DFT results

According to PET-OMAD-S (machine-learned potential), orthorhombic Ga2MoSc (space group #25) (remark: without LO-TO splitting) has a highest-frequency Γ mode without LO–TO splitting of 291 cm-1.
At the DFT-PBEsol level, Pb3Zr2O7 (space group I4/mmm) (at 3 GPa) shows a volume of 14.6 Å3/atom.
At the DFT-PBEsol level, rhombohedral GeO6SnZn2 (space group #146) ((10-10)-plane biaxial strain: +1.5%) shows a m_e* of 0.19 m₀.
According to HSE06@PBE, InGaO3 (space group R-3) (+1.6% biaxial strain in the (0001) plane, other dimensions held) has a computed VBM–CBM gap of 2.97 eV. When unstrained InGaO3 (β-Ga2O3 type, C2/m) is measured, the band gap is 3.3 eV (approximate).
At the DFT-PBEsol level, cubic cesium lead triiodide (space group #221) shows a bulk modulus of 17 GPa. When CsPbI3 (orthorhombic Pnma) is measured, the bulk modulus is 27.7 GPa (298 K, synchrotron XRD).
According to DFT-PBE, SnSi2Ge3 (space group I-4m2) has a volume of 24.4 Å3/atom.
At the DFT-PBE level, a sheet of SnGeS4 (+2% uniaxial strain in its plane, at right angles to a shortest lattice vector, other dimensions held) shows an average nearest-neighbor distance of 2.487 angstrom, a thickness between the outermost atoms of 2.888 angstrom, a shortest center-to-vertex distance in the S coordination polyhedron of 2.470 angstrom and a d_max from S to its first coordination shell of 2.609 angstrom.
At the PBE+U level, LiEuPb (space group P63mc) shows a formation energy of -0.44 eV per atom.
According to DFT-PBEsol, alpha-germanium telluride has a G_H of 34.41 GPa, a Hill-averaged Young's modulus of 82.27 GPa, a c11 of 108.3 GPa, a c12 of 18.54 GPa and a c13 of 26.41 GPa. When it is measured, the shear modulus is 23.4 GPa (ultrasonic pulse-echo time of flight) and the Young's modulus is 50.9 GPa (resonant ultrasound spectroscopy at room temperature).
At the SevenNet-0 (machine-learned potential) level, orthorhombic ClNNb (space group #31) shows a G_H of 6.76 GPa, a Hill-averaged Young's modulus of 16.97 GPa, a ν_H of 0.255, a polycrystalline longitudinal sound velocity of 2.442 km/s, an isotropic aggregate V_S of 1.400 km/s and a Debye temperature Θ_D from the average sound velocity of 163.2 K.
At the DFT (LDA) level, tetragonal CoMn2Ni (space group #123) shows a formation energy of 0.19 eV per atom.
At the DFT-PBEsol level, YCr5Fe7 (space group Imm2) (-1% biaxial strain in the (001) plane) shows a lattice constant a of 4.609 angstrom, a cell length b of 8.025 angstrom, a unit-cell edge length c of 8.230 angstrom, a mass density of 8.071 g/cc, an average nearest-neighbor distance of 2.318 angstrom and a shortest center-to-vertex distance in the Cr coordination polyhedron of 2.152 angstrom.
According to DFT-PBE, orthorhombic AlAuNiRu (space group #47) (at a pressure of 9 GPa) has an electronic DOS in a window of about ±0.2 eV centered on the Fermi energy of 0.857 states/eV per atom and a Fermi-surface average of v_F of 2.494 10⁵ m/s.
According to DFT (LDA), InB2P3 (space group Fmm2) has a formation energy of 0.24 eV per atom.
At the PBE+D3(BJ) level, hcp Cu (space group P63/mmc) shows an electronic DOS in a window of about ±0.2 eV centered on the Fermi energy of 0.307 states/eV per atom and a Fermi-surface average of v_F of 10.62 10⁵ m/s.
According to rSCAN, orthorhombic Mo2Ta2W (space group #69) ((001)-plane biaxial strain: +3%) has a volume of 17.0 Å3/atom.